First-principles data

Crystal	Symmetry	Case	Theory	Remark	Electron affinity [eV]	experiment
4H-SiC(10-10) slab	-	8.0 Å film, hydrogen-capped	PBE+D3	-	2.27	-
Ga5P3As2	R3m	(11-20) surface, 7.9 Å film	DFT-PBE	-	4.00	-
1T-HfSe$_2$	P-3m1	two-dimensional (2D) nanosheet, 2 layers	PBE+D3(BJ)	-	5.02	-
ScAgP$_2$S$_6$	P-31c	two-dimensional (2D) nanosheet, 1 layer	PBE+D3(BJ)	-	4.11	-
RuPdSi2	P21	(001) surface, 4.7 Å film	optB86b-vdW	-	4.85	-
Ag4WO4	I4/mmm	(110) surface, 9.9 Å film	DFT-PBE	-	3.79	-
AuScO$_2$(10-10) slab	P6$_3$/mmc	11.2 Å film	WC	-	3.34	-
ordered W$_{0.5}$Mo$_{0.5}$VO$_5$	P-4	two-dimensional (2D) nanosheet, 1 layer	PBE+D3(BJ)	-	5.46	-
ordered In$_{0.5}$Ga$_{0.5}$N(010) slab	Cm	5.0 Å film	r2SCAN+D3(BJ)-ATM	-	4.59	-
lonsdaleite (C)	P63/mmc	(0001) surface, 12.5 Å film, hydrogen-capped	HSE06@PBE	-	0.70	-
Pb2CdAs2	Cmc21	(100) surface, 6.7 Å film	DFT-PBE	-	3.89	-
BiSbTe$_3$	R3m	two-dimensional (2D) nanosheet, 2 layers	PBE+D3(BJ)	doubtful	4.40	-
ordered AlP$_{0.5}$As$_{0.25}$Sb$_{0.25}$(11-20) slab	R3m	6.1 Å film	PBEsol+D3(BJ)	-	5.05	-
NaYS$_2$(11-20) slab	R-3m	7.9 Å film	rSCAN	-	2.45	-
2H-WS$_2$	-	two-dimensional (2D) nanosheet, 5 layers	DFT (LDA)	-	4.36	WS2 (R3m): electron affinity = 3.62 eV (film, 1 layer, inverse photoemission with UPS)
InAlO$_3$(010) slab	Cc	9.2 Å film	DFT-PBE	-	4.52	-